β-silicon carbide, shear strain of +1.2% between the [001] and [110] directions
functional: B3LYP
calculated band gap: 2.94 eV
observed: unstrained SiC (3C, F-43m): band gap 2.2 eV (bulk)

Mo3WN4 (space group P2/m, No. 10)
functional: r2SCAN
shortest distance from Mo to its first shell of neighbours: 2.166 Å
longest distance from Mo to its first shell of neighbours: 2.192 Å

MoLu2N2O2 (space group P-6m2, No. 187)
functional: PBEsol
formation energy: -1.88 eV/atom

CoCu (space group P-6m2), +2% uniaxial strain along [11-20], other dimensions held
functional: WC
density of states within about 0.2 eV of the Fermi level: 1.039 states/eV per atom
mean Fermi velocity: 3.062 10⁵ m/s
spin polarisation near the Fermi level: -65.74 %
largest spin moment on one atom: 1.587 μB

rock-salt sodium chloride
functional: PBE+D3(BJ)
shear modulus (Hill average): 16.66 GPa
Young's modulus (Hill average): 41.76 GPa
elastic constant C11: 61.98 GPa
elastic constant C12: 11.29 GPa
elastic constant C44: 12.50 GPa
observed: shear modulus 14.5 GPa (rocksalt), Young's modulus 40.2 GPa, C11 48.7 GPa (cubic, single crystal, 298 K), C12 13.1 GPa (300 K), C44 12.6 GPa (rocksalt, single crystal, adiabatic)

TaHfSi3Ge (space group Cm, No. 8)
functional: PET-OMat-S (machine-learned potential)
shear modulus (Hill average): 66.45 GPa
Young's modulus (Hill average): 171.5 GPa
Poisson's ratio (Hill average): 0.290
longitudinal speed of sound in a polycrystal: 5.038 km/s
transverse speed of sound in a polycrystal: 2.739 km/s
elastic Debye temperature: 360.0 K

In2SeS (space group R3m, No. 160), uniaxially strained by -1.5% along [0001]
functional: LDA
calculated band gap: 0.27 eV

MoPtTe4 (space group P-3m1, No. 164)
functional: rev-vdW-DF2
density: 8.673 g/cm³
mean distance to the nearest neighbour: 2.729 Å
lattice constant a: 3.881 Å
lattice constant c: 11.76 Å
mean distance from the Te site to its 3 nearest neighbours: 2.729 Å

NaCl-type cesium fluoride, 4 GPa
functional: WC
mean electron effective mass: 0.57 m_e

TiTaMo2 (space group Fm-3m)
functional: EAM (force field)
volume: 16.5 Å³/atom

Zn4MgO5 (space group Cm, No. 8), biaxially strained by +1% in the (100) plane
functional: r2SCAN
volume: 12.0 Å³/atom

CrWVN3 (space group P3m1, No. 156)
functional: MACE-MPA-0 (machine-learned potential)
volume: 9.0 Å³/atom

AlB2N2P (space group P3m1, No. 156)
functional: PBEsol
shear modulus (Hill average): 135.4 GPa
Young's modulus (Hill average): 335.2 GPa
elastic constant C11: 386.6 GPa
elastic constant C12: 154.1 GPa
elastic constant C13: 78.15 GPa

NbTa2N3 (space group Pmc21, No. 26), biaxially strained by +1% in the (100) plane
functional: PBE
density of states within about 0.4 eV of the Fermi level: 0.125 states/eV per atom
energy relative to the unstrained cell: 4.453 meV/atom
mean in-plane stress, positive in tension: 6.309 GPa

tungsten mononitride (space group P63mc, No. 186)
functional: PBEsol
density of states within about 0.2 eV of the Fermi level: 0.690 states/eV per atom
mean Fermi velocity: 3.607 10⁵ m/s

Sn2Ni3Mn3 (space group Pm, No. 6)
functional: MACE-MPA-0 (machine-learned potential)
remark: without LO-TO splitting
highest zone-center phonon frequency: 235 cm-1

SnPSe3 (space group P21/c), -3% uniaxial strain along [100], other dimensions held
functional: PET-MAD-S 1.6 (machine-learned potential)
energy relative to the unstrained cell: 4.087 meV/atom
uniaxial stress, positive in tension: -1.671 GPa

ZrHfSr2O6 (space group I4/m, No. 87), biaxially strained by -1% in the (001) plane
functional: PBE
calculated band gap: 3.88 eV

rock-salt TiN (space group Fm-3m), -0.75% uniaxial strain along [110]
functional: PBEsol
lowest optical phonon at the zone centre (negative if imaginary): 532.0 cm⁻¹

Ta6PbSn (space group Pm-3)
functional: PBE
density of states within about 0.2 eV of the Fermi level: 1.123 states/eV per atom

gamma-molybdenum monocarbide (space group P-6m2, No. 187), 6 GPa
functional: PBE
remark: without LO-TO splitting
highest zone-center phonon frequency: 607 cm-1

Sn2ScTaO6 (space group Fm-3m), at 20 GPa
functional: PET-MAD-S 1.6 (machine-learned potential)
volume: 12.0 Å³/atom

Al2GaInN4 (space group P-42m, No. 111)
functional: r2SCAN
calculated band gap: 2.38 eV

Cd3SSeTe (space group P3m1), -1.5% biaxial strain in the (0001) plane
functional: PET-OMat-S (machine-learned potential)
remark: without LO-TO splitting
highest zone-center phonon frequency: 258 cm-1